First-principles data

crystal; symmetry; system; theory; remark; B_0 [GPa]; measured
rock-salt RbBr; -; -; BEEF-vdW; -; 12; bulk modulus = 13 GPa (polycrystal, 298 K)
hexagonal ReB2; P63/mmc; -; r2SCAN; -; 355; bulk modulus = 317 GPa (polycrystal, 300 K, resonant ultrasound spectroscopy)
B4 Tb1; P4/mbm; -; r2SCANh; -; 188; bulk modulus = 176.1 GPa (powder, 295 K, diamond-cell XRD to 10 GPa)
zinc-blende ZnSe; F4̄3m; on the r2SCAN structure; AFQMC, under hydrostatic pressure; in a supercell of 8 atoms, carried to the infinite crystal by the RPA; 73; bulk modulus = 62 GPa (zincblende, ultrasonic)
diopside (CaMgSi2O6); C2/c; -; r2SCAN+rVV10; -; 121; bulk modulus = 114 GPa (diopside, 298 K, isothermal)
rock-salt CaSe; -; -; PBE; -; 48; bulk modulus = 51 GPa (equation of state)
calcite-type MgCO₃; -; -; AM05, Reuss's bound, as under hydrostatic pressure; -; 101; bulk modulus = 112.34 GPa (magnesite, 298 K)
MgAgAs-type ErPdSb; -; -; vdW-DF2; -; 74; -